DFT results

## TiSi2O6 [C2], -1.5% biaxial strain parallel to (001)
PET-MAD-S 1.6 (machine-learned potential) results
remark: without LO-TO splitting
highest Γ-point phonon frequency: 1057 cm⁻¹

## tin(IV) sulfide, two-dimensional structure, biaxial in-plane strain ε = +1.5%
PBEsol results
remark: without LO-TO splitting
highest Γ-point phonon frequency: 347 cm⁻¹

## wurtzite magnesium telluride [P6_3mc]
PBE results
remark: without LO-TO splitting
highest Γ-point phonon frequency: 254 cm⁻¹

## HfSi5N8 [Pm]
GFN1-xTB (tight binding) results
remark: without LO-TO splitting
highest Γ-point phonon frequency: 964 cm⁻¹

## L10 TiGa [P4/mmm], +2.4% strain along [001], no Poisson relaxation
PBE results
remark: without LO-TO splitting
highest Γ-point phonon frequency: 242 cm⁻¹

## potassium lanthanum hafnium oxide (KLaHf2O6) [I-42m], -1.5% uniaxial deformation along [001]
PBEsol results
remark: without LO-TO splitting
highest Γ-point phonon frequency: 821 cm⁻¹

## Ga2CS [R3m], +1% uniaxial deformation along [0001]
PET-OMat-S (machine-learned potential) results
remark: without LO-TO splitting
highest Γ-point phonon frequency: 583 cm⁻¹

## cobalt nickel telluride (CoNiTe2) [P-3m1]
SevenNet-l3i5 (machine-learned potential) results
remark: without LO-TO splitting
highest Γ-point phonon frequency: 202 cm⁻¹

## barium titanium tin oxide (Ba2TiSnO6) [P4/mmm]
PBEsol results
remark: without LO-TO splitting
highest Γ-point phonon frequency: 687 cm⁻¹

## cubic BZO [Pm-3m]
CHGNet 0.3.0 (machine-learned potential) results
remark: without LO-TO splitting
highest Γ-point phonon frequency: 468 cm⁻¹
experimental value: highest zone-centre phonon 516 cm⁻¹ (cubic perovskite, single crystal, infrared reflectivity with Kramers-Kronig analysis)

## tin silicide (Sn11Si) [Cm]
PET-OMat-S (machine-learned potential) results
remark: without LO-TO splitting
highest Γ-point phonon frequency: 290 cm⁻¹

## platinum(IV) sulfide [P-3m1]
LDA results
remark: without LO-TO splitting
highest Γ-point phonon frequency: 336 cm⁻¹
experimental value: PtS2 (P-3m1): highest zone-centre phonon 343 cm⁻¹ (film, Raman)

## Al4Te2SeS [P3m1], +1.5% biaxial strain in the (0001) plane
CHGNet 0.3.0+D3(BJ) (machine-learned potential) results
remark: without LO-TO splitting
highest Γ-point phonon frequency: 389 cm⁻¹

## silver indium bismuth antimonide (Ag3In3BiSb) [Pm]
PET-MAD-S 1.6 (machine-learned potential) results
remark: without LO-TO splitting
highest Γ-point phonon frequency: 165 cm⁻¹

## GeSSe, two-dimensional structure, biaxial in-plane strain ε = +1.5%
PBE results
remark: without LO-TO splitting
highest Γ-point phonon frequency: 354 cm⁻¹

## lithium tin carbide (Li3SnC2) [Imm2]
PET-MAD-S 1.6 (machine-learned potential) results
remark: without LO-TO splitting
highest Γ-point phonon frequency: 1904 cm⁻¹

## SrCdSi3 [I4mm]
PET-MAD-S 1.6 (machine-learned potential) results
remark: without LO-TO splitting
highest Γ-point phonon frequency: 338 cm⁻¹

## potassium lead tin fluoride (K2PbSnF6) [P4/mmm]
SevenNet-0 (machine-learned potential) results
remark: without LO-TO splitting
highest Γ-point phonon frequency: 362 cm⁻¹

## B4P2AsSb [Pmm2], +2% uniaxial deformation along [001]
r2SCAN results
remark: without LO-TO splitting
highest Γ-point phonon frequency: 728 cm⁻¹

## AgFeC2O6 [R-3], -1% uniaxial deformation along [0001]
PBE results
remark: not the ground state; without LO-TO splitting
highest Γ-point phonon frequency: 1325 cm⁻¹

## InGaPSb [R3m]
PBEsol results
remark: without LO-TO splitting
highest Γ-point phonon frequency: 338 cm⁻¹

## palladium nickel silicide (Pd2NiSi6) [I4/mmm]
PET-OMat-S (machine-learned potential) results
remark: without LO-TO splitting
highest Γ-point phonon frequency: 347 cm⁻¹

## HfZrO4 [P21/m]
r2SCAN results
remark: without LO-TO splitting
highest Γ-point phonon frequency: 957 cm⁻¹

## strontium nickel manganese arsenide (SrNiMnAs2) [I-4m2]
SevenNet-0 (machine-learned potential) results
remark: without LO-TO splitting
highest Γ-point phonon frequency: 218 cm⁻¹

## ordered AlSe0.75S0.25 [P3m1], -1.5% biaxial strain parallel to (0001)
PBE+D3(BJ) results
remark: without LO-TO splitting
highest Γ-point phonon frequency: 480 cm⁻¹

## intermetallic NbW [Cmmm]
PBEsol results
remark: without LO-TO splitting
highest Γ-point phonon frequency: 236 cm⁻¹

## intermetallic SrHg [Pm-3m]
MACE-MPA-0 (machine-learned potential) results
remark: without LO-TO splitting
highest Γ-point phonon frequency: 76 cm⁻¹

## 1T-niobium diselenide, -3% biaxial strain parallel to (0001)
PBE+D3(BJ) results
remark: without LO-TO splitting
highest Γ-point phonon frequency: 322 cm⁻¹

## ordered Mg0.5Zn0.5WO3 [R3]
PET-OMAD-S (machine-learned potential) results
remark: without LO-TO splitting
highest Γ-point phonon frequency: 734 cm⁻¹

## luzonite Ga0.75Al0.25As [P-43m], 4 GPa
r2SCAN results
remark: without LO-TO splitting
highest Γ-point phonon frequency: 383 cm⁻¹

## wurtzite aluminum arsenide, +1.5% biaxial strain parallel to (0001)
PBEsol results
remark: without LO-TO splitting
highest Γ-point phonon frequency: 350 cm⁻¹
experimental value: unstrained AlAs (zinc blende, F-43m): highest zone-centre phonon 363 cm⁻¹ (Raman)

## ordered Si0.5Sn0.5 [Pmma], -1.5% biaxial strain parallel to (001)
PET-MAD-S 1.6 (machine-learned potential) results
remark: without LO-TO splitting
highest Γ-point phonon frequency: 445 cm⁻¹